DFT results

[r2SCAN] Ruddlesden–Popper Sr3Ti2O7 in I4/mmm: optical permittivity ε_opt = 4.91, lowest zone-center optical phonon frequency = 85 cm-1, top of the phonon spectrum at Γ with the LO–TO correction applied = 742 cm-1, ω_min of the polar optical modes = 93 cm-1, static birefringence = 8.32 [expt.: electronic permittivity = 4.7 (powder, infrared reflectivity fit)]
[HSE06] NaLiF2 in R3m: theoretical direct gap Eg^dir = 8.58 eV